Simulation summary

At the evGW0@PBEsol level, cubic F6 Pd1 Sr1 (#225) (on the lattice of CaPdF6) shows a theoretical smallest direct gap of 7.148 eV.
At the HSE06 hybrid DFT level, tetragonal Au3 Li1 (#123) shows a lowest optical phonon at the zone centre (negative if imaginary) of 47.87 cm⁻¹.
According to r2SCAN0, hexagonal Al2 As2 Sr1 (#194) has a theoretical smallest direct gap of 2.251 eV.
At the DFT (PBEsol) level, trigonal In1 Li1 Sb1 (#164) shows a bulk modulus of 35 GPa.
At the PBEsol+SOC level, tetragonal Ge1 Mg4 Se1 Te4 (#139) (at 4 GPa) shows a theoretical smallest direct gap of 0.560 eV.
According to LAK, Co2AgGa2 (P-3m1) has a magnetic moment of 0.62 μB/atom.
At the BEEF-vdW level, InPCl6 (P312) shows a lowest optical phonon at the zone centre (negative if imaginary) of -88.74 cm⁻¹.
According to B1WC, monoclinic Cu3 O6 Sc1 Y2 (#12) has a theoretical band gap of 3.75 eV.
At the MACE-MPA-0 (machine-learned potential) level, tetragonal Ag3 Al4 Cu1 (#123) shows a volume of 15.9 Å³/atom.
At the DFT (PBEsol) level, orthorhombic Au1 Sn2 (#58) shows a volume of 24.8 Å³/atom. Experimentally, Au1 Sn2 (Pbca) has a volume of 23.72 Å³/atom (diffraction).
At the PET-MAD-S 1.6 (machine-learned potential) level, cubic F6 Hf1 Sn1 (#225) shows a lowest optical phonon at the zone centre (negative if imaginary) of 20.64 cm⁻¹.
At the DFT (PBEsol) level, cubic Ag2 Hf1 In1 (#216) shows a density of states within about 0.2 eV of the Fermi level of 0.488 states/eV per atom, a mean Fermi velocity of 4.960 10⁵ m/s, a shear modulus (Hill average) of 23.58 GPa, a Young's modulus (Hill average) of 66.19 GPa, an elastic constant C11 of 119.6 GPa and an elastic constant C12 of 111.4 GPa.
At the DFT (PBEsol) level, monoclinic gallium antimonate (#13) shows an electron effective mass of 0.20 m_e.
According to SG4, monoclinic ordered Cs0.4Li0.6At (#12) (remark: doubtful: it includes the strain energy of another functional's geometry) has a formation energy of -1.24 eV/atom.
According to vdW-DF3-opt2, trigonal In1 S3 Si1 (#162) (+0.5% biaxial strain in the (0001) plane) has a volume of 21.8 Å³/atom.
At the PET-MAD-S 1.6 (machine-learned potential) level, tetragonal ordered FrNaTe0.75Se0.25 (#107) shows a lowest optical phonon at the zone centre (negative if imaginary) of 21.95 cm⁻¹.